First-principles data

| compound | space group | case | measured | theory | remark | result |
|---|---|---|---|---|---|---|
| Te₂W | - | 2D sheet, double layer, 180° relative rotation, Te facing a hollow of the other layer | - | rev-vdW-DF2 | - | EA 3.85 eV |
| A15 Mo₃Si | Pm3̄n | - | formation enthalpy -125.2 kJ/mol, or -0.3244 eV/atom (single crystal, 298 K) | PBEsol | doubtful: it includes the strain energy of another functional's geometry | heat of formation -0.37 eV atom⁻¹ |
| AsCaCdH | P4/mmm | 1/1 superlattice | - | MACE-MPA-0 (machine-learned potential) | - | mean atomic volume 20.1 Å³ per atom |
| NiSO | - | sheet, two layers, turned 180°, O over Ni | - | rev-vdW-DF2 | - | average DOS within approximately ±0.2 eV of the Fermi level 0.414 states/eV per atom; interlayer binding energy Eb of the two sheets 0.562 J/m^2 |
| Ba₂SeTe | P4/mmm | 3/3 superlattice | - | PBEsol | - | theoretical E_gap 1.32 eV |
| CuFePt₂ | P4/mmm | - | - | EAM (force field) | not the ground state | mean atomic volume 12.8 Å³ per atom |
| BiSbSeTe2 | - | sheet | - | LDA | doubtful | EA 5.01 eV |
| Ba₆Bi₂NP | P3̄m1 | 1/1 superlattice | - | PBE+D4 | - | mean atomic volume 38.6 Å³ per atom |
| Nb2TiMoN4 | P-3m1 | 2 + 2 superlattice | - | PBE | - | average DOS within approximately ±0.4 eV of the Fermi level 0.499 states/eV per atom |
| MgS₆Si₂Zn | P1 | 1/1 superlattice | - | GLLB-SC | doubtful | directional harmonic mean hole mass ⟨1/mh*⟩⁻¹ 1.755 mₑ |
| Bi₂PbTe₄ | - | 2D sheet, bilayer, 0° twist, Te atop Bi | - | LDA | - | theoretical direct gap Eg,dir 0.665 eV |
| Ge₂PdPt | Pmc2₁ | - | - | PBE | - | heat of formation -0.47 eV atom⁻¹ |
| MnFeCoNi | Pmmn | 1 + 1 superlattice | MnFeCoNi (fcc, Fm-3m): saturation moment per atom 0.19 μB (as-cast, not at 0 K) | WC | - | magnetic moment 1.85 Bohr magnetons per atom |
| WSe2 | - | sheet, two layers, parallel, Se over W | - | PBE | - | theoretical E_gap 1.31 eV |
| PbCdSeTe | R3m | - | - | HSE06 | - | theoretical E_gap 0.61 eV |
| Au3CuSn2Sb2 | P2/m | 1 + 1 superlattice | - | PBE+D3(BJ) | - | heat of formation -0.09 eV atom⁻¹ |
| AlGaP₂ | P4̄m2 | 2/2 superlattice | - | revPBE | - | directional harmonic mean hole mass ⟨1/mh*⟩⁻¹ 0.271 mₑ |
| La₂O₂Sb | I4/mmm | - | - | r²SCAN | - | mean atomic volume 23.0 Å³ per atom |
| C₆GeHfSi₄ | P3m1 | 1/1 superlattice | - | PET-OMat-S (machine-learned potential) | - | heat of formation -0.05 eV atom⁻¹ |
| N₂TiZr | P6̄m2 | - | - | PBE | - | heat of formation -1.62 eV atom⁻¹ |
| S₂Se₂TaW | P6̄m2 | 2/2 superlattice | - | LDA | doubtful | average DOS within approximately ±0.4 eV of the Fermi level 0.387 states/eV per atom |
| Nb2Mo3W3 | R-3m | 1 + 1 superlattice | - | PET-OMat-S (machine-learned potential) | - | C44 114.5 GPa; Hill-averaged Poisson ratio 0.323; vL (polycrystal) 5.439 km/s; transverse sound velocity vt of the polycrystalline aggregate 2.782 km/s; Debye characteristic temperature from elastic data 364.7 K |
| CHf₂N | P6̄m2 | - | - | PBEsol | - | density 13.41 g/cc; mean distance to the closest neighbouring atom 2.254 Å; a-axis lattice constant 3.174 Å; c lattice constant 10.87 Å; mean interatomic distance between hafnium and its 6 nearest neighbouring atoms 2.282 Å |
| In2NaLiO2 | P4/mmm | 1 + 1 superlattice | - | MACE-MPA-0 (machine-learned potential) | - | heat of formation -1.11 eV atom⁻¹ |
| Ta2VN3 | P-6 | - | - | SevenNet-0 (machine-learned potential) | - | heat of formation -0.90 eV atom⁻¹ |
| Bi₂Te₃ | - | 2D sheet, bilayer, 180° twist, Te above subsurface Te | - | SevenNet-l3i5+D3(BJ) (machine-learned potential) | - | interlayer binding energy Eb of the two sheets 0.401 J/m^2 |
| MoTaZr | Cmmm | 1/1 superlattice | - | PBE | - | average DOS within approximately ±0.4 eV of the Fermi level 1.143 states/eV per atom |
| CoNiPt | Imm2 | - | - | PBEsol | - | a-axis lattice constant 2.622 Å; length of lattice vector b 3.574 Å; c lattice constant 7.753 Å; density 14.29 g/cc; mean distance to the closest neighbouring atom 2.532 Å; mean interatomic distance between nickel and its 12 nearest neighbouring atoms 2.576 Å |
| Be2Br3Cl | Cm | - | - | GW (G₀W₀@PBEsol) | - | theoretical E_gap 7.84 eV |
| HfO₈SiSnZr | I4̄m2 | 1/1 superlattice | - | PBE | - | me* 0.65 mₑ |
| NbScSi₂ | Pmn2₁ | - | - | PBE | - | heat of formation -0.74 eV atom⁻¹ |
| Cu₂NiSn | Cmcm | - | Cu2NiSn (alloy, Fm-3m): formation enthalpy -56.39 kJ/mol (298 K, tin solution drop calorimetry) | PBEsol | doubtful: it includes the strain energy of another functional's geometry | heat of formation -0.09 eV atom⁻¹ |